Computed values

crystal & symmetry & case & method & remark & result & experiment \\
\hline
Hf$_4$Zr$_2$CP$_5$ & Cm & - & r²SCAN & - & formation energy -1.3 eV/atom & - \\
InCuSn$_2$ & Pmma & with the lattice vectors of AuCuSn$_2$ & GGA-PBEsol & - & mean distance to the nearest neighbour 2.603 Å; mean distance from the In site to its 8 nearest neighbours 2.881 Å & - \\
ScTi$_3$N$_4$ & Pm$\bar{3}$m & - & LDA & - & density of states within about 0.2 eV of the Fermi level 0.386 states/eV per atom & - \\
Mg$_2$CdZnO$_4$ & P4/mmm & at p = 12 GPa & GGA-PBEsol & without LO-TO splitting & highest zone-center phonon frequency 629 cm-1 & - \\
c-BP & - & - & LDA & - & formation energy -0.5 eV/atom & formation enthalpy -115 kJ/mol (give or take 0.024, from β-rhombohedral boron and white phosphorus, at 298 K, by fluorine combustion calorimetry) \\
Ge$_3$Si$_3$N$_8$ & P$\bar{6}$ & -1.5% uniaxial deformation along [1$\bar{1}$00] & GGA-PBE & - & calculated smallest direct gap 3.177 eV & - \\
Sc8InGaAl2N12 & P-1 & -1.5% biaxial strain in the (001) plane & PET-OMat-S (machine-learned potential) & - & energy relative to the unstrained cell 7.441 meV/atom; mean in-plane stress, positive in tension -7.364 GPa & - \\
Pb3HfSn2O9 & P4/mmm & - & GGA-PBE & - & lattice constant a 4.144 Å; lattice constant c 12.35 Å; density 9.249 g/cm³; mean distance to the nearest neighbour 2.232 Å; shortest distance from Sn to its first shell of neighbours 2.048 Å; longest distance from Sn to its first shell of neighbours 2.072 Å & - \\
In$_4$GaAl$_2$As$_7$ & R3m & - & LDA & - & formation energy -0.3 eV/atom & - \\
rock-salt ScBi & Fm-3m & - & r²SCAN+SOC & - & density of states at the Fermi level 0.186 states/eV per atom; mean Fermi velocity 6.154 10⁵ m/s & - \\
cubic ZrO$_2$ & Fm$\bar{3}$m & - & PET-OMat-S (machine-learned potential) & - & longitudinal speed of sound in a polycrystal 7.835 km/s; transverse speed of sound in a polycrystal 4.136 km/s; elastic Debye temperature 615.9 K & ZrO2 (phase not stated): longitudinal speed of sound 7020 m/s (ceramic, sample density 5.70 g/cm3), transverse speed of sound 3660 m/s (ceramic, sample density 5.70 g/cm3) \\
Al$_2$Zr$_2$O$_7$ & C2/m & at p = 4 GPa & rigid-ion Morse (force field) & - & volume 12 Å³/atom & - \\
Zr$_2$SeTe$_3$ & P3m1 & uniaxially strained by +2.4% along [1$\bar{1}$00], zero transverse strain & rVV10 & - & density of states within about 0.4 eV of the Fermi level 0.414 states/eV per atom; energy relative to the unstrained cell 4.485 meV/atom; uniaxial stress, positive in tension 1.902 GPa & - \\
TaAlN & P4/nmm & - & PET-MAD-S 1.6 (machine-learned potential) & - & volume 13 Å³/atom & - \\
Ta$_2$TiN$_3$ & P$\bar{6}$ & with the lattice vectors of Ta$_2$VN$_3$ & TPSS & - & density of states within about 0.2 eV of the Fermi level 0.237 states/eV per atom & - \\
ScVAlAs & Pm & +3.38% shear strain between [100] and [010] & PET-OMat-S (machine-learned potential) & - & energy relative to the unstrained cell 3.057 meV/atom; shear stress 1.696 GPa & - \\